First-principles data

Q: What does PET-OMat-S (machine-learned potential) give for Nb$_{2}$NiPtGe$_{2}$ [No. 14] (2 + 2 superlattice)?
A: The G$_{VRH}$ is 77.63 GPa, the isotropic Young's modulus in the Voigt–Reuss–Hill (VRH) scheme is 205.3 GPa, the Poisson's ratio (Hill) is 0.322, the v$_{L}$ (polycrystal) is 5.305 km s⁻¹, the transverse wave speed c$_{T}$ in a polycrystalline solid is 2.718 km s⁻¹ and the elastic Debye temperature θ$_{D}$ is 364.3 K.

Task: estimate the MACE-MPA-0 (machine-learned potential) result for WV$_{2}$Re$_{2}$Al [No. 6] (2 + 2 superlattice).
Answer: G$_{VRH}$ 73.01 GPa, isotropic Young's modulus in the Voigt–Reuss–Hill (VRH) scheme 199.7 GPa, Poisson's ratio (Hill) 0.368, v$_{L}$ (polycrystal) 5.242 km s⁻¹, transverse wave speed c$_{T}$ in a polycrystalline solid 2.399 km s⁻¹ and elastic Debye temperature θ$_{D}$ 326.8 K

Task: estimate the MACE-MPA-0 (machine-learned potential) result for LiHg2InSe2S2 [C2] (1 + 1 superlattice).
Answer: G$_{VRH}$ 14.71 GPa, isotropic Young's modulus in the Voigt–Reuss–Hill (VRH) scheme 38.90 GPa, Γ-point frequency of the computational cell's topmost phonon branch 342.2 cm^-1, Poisson's ratio (Hill) 0.322, v$_{L}$ (polycrystal) 3.120 km s⁻¹ and transverse wave speed c$_{T}$ in a polycrystalline solid 1.599 km s⁻¹

Q: What does MACE-MPA-0 (machine-learned potential) give for CsAuSeS [P2/m] (4 + 4 superlattice)?
A: The G$_{VRH}$ is 7.57 GPa, the isotropic Young's modulus in the Voigt–Reuss–Hill (VRH) scheme is 20.06 GPa, the Poisson's ratio (Hill) is 0.324, the v$_{L}$ (polycrystal) is 2.306 km s⁻¹, the transverse wave speed c$_{T}$ in a polycrystalline solid is 1.176 km s⁻¹ and the elastic Debye temperature θ$_{D}$ is 121.8 K.

Q: What does PET-OMat-S (machine-learned potential) give for Ta$_{5}$VPdAu [No. 25] (1 + 1 superlattice)?
A: The G$_{VRH}$ is 64.21 GPa, the isotropic Young's modulus in the Voigt–Reuss–Hill (VRH) scheme is 172.7 GPa, the Γ-point frequency of the computational cell's topmost phonon branch is 259.1 cm^-1, the Poisson's ratio (Hill) is 0.345, the v$_{L}$ (polycrystal) is 4.222 km s⁻¹ and the transverse wave speed c$_{T}$ in a polycrystalline solid is 2.054 km s⁻¹.

Q: What does PET-MAD-S 1.6 (machine-learned potential) give for Ag4PtAu [P-3m1] (1 + 1 superlattice)?
A: The G$_{VRH}$ is 34.87 GPa, the isotropic Young's modulus in the Voigt–Reuss–Hill (VRH) scheme is 95.08 GPa, the elastic modulus C$_{11}$ is 191.6 GPa, the elastic modulus C$_{12}$ is 96.97 GPa, the elastic modulus C$_{13}$ is 75.91 GPa and the elastic modulus C$_{33}$ is 168.4 GPa.

Q: What does PBEsol give for FeCoPt$_{6}$ [No. 166] (2 + 2 superlattice)?
A: The G$_{VRH}$ is 102.0 GPa, the isotropic Young's modulus in the Voigt–Reuss–Hill (VRH) scheme is 270.5 GPa, the Poisson's ratio (Hill) is 0.326, the v$_{L}$ (polycrystal) is 4.586 km s⁻¹, the transverse wave speed c$_{T}$ in a polycrystalline solid is 2.329 km s⁻¹ and the elastic Debye temperature θ$_{D}$ is 321.0 K.

In the lab, HgTe (F-43m) shows a shear modulus of 14.7 GPa and a Young's modulus of 39.4 GPa (290 K, Hill average from single-crystal stiffnesses).
Q: What does PET-OMat-S+D3(BJ) (machine-learned potential) give for wurtzite mercuric telluride?
A: The G$_{VRH}$ is 12.98 GPa, the isotropic Young's modulus in the Voigt–Reuss–Hill (VRH) scheme is 35.23 GPa, the elastic modulus C$_{11}$ is 59.30 GPa, the elastic modulus C$_{12}$ is 35.74 GPa, the elastic modulus C$_{13}$ is 27.05 GPa and the elastic modulus C$_{33}$ is 70.58 GPa.